DFT results

At the r²SCAN level, NiBe (nickel beryllide) (space group Pm-3m) shows a bulk modulus of 199 GPa. According to r²SCAN, Hf8Ga4N (space group P4/mmm) has a bulk modulus of 134 GPa. According to GGA-PBEsol, Ca4Pb3Sn (space group P4/mmm) has a bulk modulus of 40 GPa. According to r²SCAN, B2 YRh (space group Pm-3m) has a bulk modulus of 117 GPa. According to GGA-PBEsol, Mg2IrB2 (space group P4/mbm) has a bulk modulus of 154 GPa. According to r²SCAN, NaSi2N3 (space group P31) has a bulk modulus of 183 GPa. At the r²SCAN level, YHf2Zr6Al3 (space group P4mm) shows a bulk modulus of 95 GPa. At the r²SCAN level, MgTa4N3 (space group P-1) shows a bulk modulus of 247 GPa. At the GGA-PBEsol level, MgNb2O4 (space group Pbcm) shows a bulk modulus of 168 GPa. According to r²SCAN, V5CoSi2 (space group P-4m2) has a bulk modulus of 218 GPa. According to r2SCAN+rVV10, TeO3 (tellurium trioxide) (space group P321) has a bulk modulus of 146 GPa. According to GGA-PBEsol, NiAl3 (space group Pnma) has a bulk modulus of 122 GPa. At the r²SCAN level, NaCa2IO6 (space group P21/c) shows a bulk modulus of 88 GPa. According to r²SCAN, InSbO4 (indium antimonate) (space group I4_1md) has a bulk modulus of 187 GPa. At the r²SCAN level, Ti2AlN (space group P4/nmm) shows a bulk modulus of 162 GPa. Measurements on Ti2AlN (P63/mmc) find a bulk modulus of 176.3 GPa (ultrasonic pulse echo). At the r²SCAN level, MnFeCoRh (space group F-43m) shows a bulk modulus of 198 GPa.